r2SCAN gives Sr3Sc(BO3)3 (R-3) a hydrostatic pressure coefficient of the energy gap of 29.9 meV/GPa, a calculated volume deformation potential of the band gap aV of -2.60 eV, a calculated dE_g^dir/d ln V of -2.44 eV and an inverse volume compressibility of 87.0 GPa.

r2SCAN predicts that RbNa5Be8O11 (P-1) has a hydrostatic pressure coefficient of the energy gap of 79.4 meV/GPa, a calculated volume deformation potential of the band gap aV of -5.26 eV and an inverse volume compressibility of 66.2 GPa.

r2SCAN gives lanthanum stannate (La2Sn2O7) (Fd-3m) a hydrostatic pressure coefficient of the energy gap of 51.0 meV/GPa, a calculated volume deformation potential of the band gap aV of -8.84 eV, a calculated dE_g^dir/d ln V of -8.84 eV and an inverse volume compressibility of 173 GPa. When it is measured, the bulk modulus is 183 GPa (powder, synchrotron XRD in diamond anvil cell).

r2SCAN predicts that ScIn2F5 (C2/c) has a hydrostatic pressure coefficient of the energy gap of -309 meV/GPa, a calculated volume deformation potential of the band gap aV of 6.54 eV, a calculated dE_g^dir/d ln V of 4.40 eV and an inverse volume compressibility of 21.2 GPa.